DFT results

[HSE06] dolomite-type BaSn(BO3)2: calculated VBM–CBM gap = 5.72 eV
[r2SCAN+rVV10] monoclinic RbGd2AlTa2O10 (space group C2/c): calculated VBM–CBM gap = 3.78 eV
[HSE06] monoclinic HfSe2S (space group P21/m): calculated VBM–CBM gap = 1.24 eV
[HSE06] zinc-blende GaSb (space group F-43m): calculated VBM–CBM gap = 0.75 eV [experiment: band gap = 0.72 eV (cubic, 300 K)]
[r2SCANh] triclinic AgMg23W7ReO48 (space group P1): calculated VBM–CBM gap = 2.47 eV
[HSE06] hexagonal CaNb4O11 (space group P6322): calculated VBM–CBM gap = 4.24 eV
[r2SCANh] orthorhombic BaMg5Ge3 (space group Pnma): calculated VBM–CBM gap = 0.50 eV
[GW (G₀W₀@r2SCAN)] orthorhombic Y2O2S (space group Immm): calculated VBM–CBM gap = 5.01 eV [experiment: Y2O2S (P-3m1): band gap = 4.8 eV]
[HSE06] monoclinic Sr4Ta4O13(O2) (space group Cm): calculated VBM–CBM gap = 4.08 eV
[r2SCAN+U] KLi8CuCo5Si5O20 (space group Pc): calculated VBM–CBM gap = 1.93 eV
[r2SCAN] cubic Ag3Ge5As6 (space group I-43m): calculated VBM–CBM gap = 0.74 eV
[HSE06] tetragonal BeZnP4 (space group P41): calculated VBM–CBM gap = 1.92 eV